First-principles data

Experimentally, unstrained GeO2 (rutile, P42/mnm) has a band gap of 4.68 eV (10 K, optical absorption). According to HSE06, alpha-cristobalite GeO2 [No. 92] (-1.6% [110] uniaxial strain) has a calculated smallest direct gap of 5.333 eV and a hole mass (harmonic mean over directions) of 2.600 m_e.